Q: What does LDA give for Cu3Au-type Ir$_3$V?
A: The average DOS within approximately ±0.2 eV of the Fermi level is 0.568 states/eV per atom and the Fermi-surface average of v$_F$ is 4.713 10⁵ m/s.

Q: What does PBEsol give for lithium fluoride (Fm$\bar{3}$m, #225) ((111) biaxial strain, ε = -1%) (remark: without LO-TO splitting)?
A: The top zone-centre optical mode is 329 cm⁻¹.
In the lab, unstrained LiF (Fm-3m) shows a highest zone-centre phonon of 305.2 cm⁻¹.